Computed values

formula	symmetry	system	method	remark	result	experiment
blue gold (AuIn2)	-	Mo substitutional on Au, 1 in 8	r²SCAN	-	unit cell dimension a 6.561 angstrom; doped-site bond distance d_avg, averaged over the 8 nearest neighbours 2.786 angstrom; relative change in mean atomic volume -0.572 %	-
scandium arsenide Sc3As2	#62	-	r²SCAN	-	unit cell dimension a 7.141 angstrom; cell length b 3.878 angstrom; c 14.77 angstrom; mass density 4.623 g/cm^3; mean NN distance 2.695 angstrom; shortest interatomic distance 2.677 angstrom	a = 7.142, b = 3.87, c = 14.707 Å (cell quoted from ICSD 611359, on the paper's own axes)
Nb4AlC2P(11-20) slab	#187	6.4 Å film	GGA-PBEsol	-	calculated band-gap energy 0.00 eV	-
Ag-Pt compound Ag4Pt5	#139	-	PET-OMAD-S (machine-learned potential)	-	elastic constant C44 66.12 GPa; Poisson's ratio from the Hill-averaged bulk and shear moduli 0.373; longitudinal sound speed in the polycrystalline material 3.975 km/s; transverse acoustic velocity v_T in polycrystalline form 1.790 km/s; Debye temperature (elastic) 240.4 K	-
Au-Ag compound AuAg	#187	-	LDA	doubtful: it includes the strain energy of another functional's geometry	heat of formation -0.02 eV atom⁻¹	Ag0.5Au0.5 (alloy, Fm-3m): formation enthalpy = -0.95 kcal/mol (solid solution)
Mn-Pd-Ga compound MnPd2Ga	#139	-	GGA-PBEsol	-	compression modulus 170 GPa	-
Ba2PtNi	R3m	neutral Ba vacancy (site 2 of 2), 28-atom cell, from the pure elements	MACE-MPA-0 (machine-learned potential)	-	energy of formation 1.83 eV	-
mercury zinc oxide HgZnO2	#122	(110) slab, 8.8 Å film	HSE	-	calculated band-gap energy 2.63 eV	-